crystal  symmetry  case  experimental value  method  remark  result
1T-titanium(IV) sulfide  -  +1% uniaxial strain along [11-20]  unstrained TiS2 (P-3m1): volume 18.96 Å³/atom (diffraction)  r²SCAN+D3(BJ)  -  mean atomic volume 19.2 A^3/atom
HfTiPd2Cu2Al2  #115  -  -  DFT (PBEsol)  -  mean atomic volume 14.7 A^3/atom
As2SSe2  R-3m  -  -  DFT-LDA  without LO-TO splitting  highest Γ-point phonon frequency 270 1/cm
CaZnC2N4  #166  1 + 1 superlattice  -  DFT (PBEsol)  -  one-third of the trace of the high-frequency dielectric tensor 4.145; n_avg (long-wavelength limit, mean over directions) 2.036; birefringence (n_e − n_o) 0.663
KBiO2  C2/c  +2% biaxial strain in the (010) plane  -  DFT (r2SCAN)  -  maximum first-shell Bi–neighbour separation r_max 2.367 Å; ε_⊥ (normal to the (010) plane) -1.988 %
Rb2SrMgBi2 intermetallic  #115  -  -  MACE-MPA-0 (machine-learned potential)  -  elastic stiffness c44 6.62 GPa; polycrystalline Poisson's ratio ν (Hill average) 0.271; longitudinal wave velocity of the polycrystalline aggregate 2.460 km/s; speed of sound (shear waves, polycrystal) 1.379 km/s; Debye temperature from elastic wave velocities 131.9 K
CaNiPb intermetallic  #129  -  -  DFT-LDA  -  DOS within ~0.2 eV of E_F 0.757 states/eV per atom
calcium aluminum silicide (CaAlSi)  #63  -  -  optB86b-vdW  -  mean atomic volume 20.7 A^3/atom
Ba2AuCuAl6 intermetallic  #166  -  -  DFT (r2SCAN)  -  enthalpy of formation -0.29 eV atom⁻¹
titanium aluminum carbide (Ti2AlC)  #166  -  -  TM  -  mean atomic volume 13.8 A^3/atom
ZnPd2Cu intermetallic  #225  -0.8% biaxial strain in the (110) plane  -  hybrid DFT (HSE06)  without LO-TO splitting  highest Γ-point phonon frequency 217 1/cm
chalcopyrite zinc silicon arsenide  #122  at 1 GPa  -  DFT (r2SCAN)  -  mean atomic volume 21.2 A^3/atom
Mg2CdHgTe4  P3m1  +2% biaxial strain in the (0001) plane  -  DFT (r2SCAN)  -  mean atomic volume 35.5 A^3/atom
magnesium zinc oxide (Mg2Zn3O5)  #44  -  -  hybrid DFT (HSE06)  -  electron band mass 0.30 m0
Al4SbAs3  P21  -  -  hybrid DFT (HSE06)  -  computed direct gap E_g,dir 0.668 eV
As2S2Te  R3m  -  -  optB86b-vdW  -  directional harmonic mean hole mass ⟨1/m_h*⟩⁻¹ 0.430 m0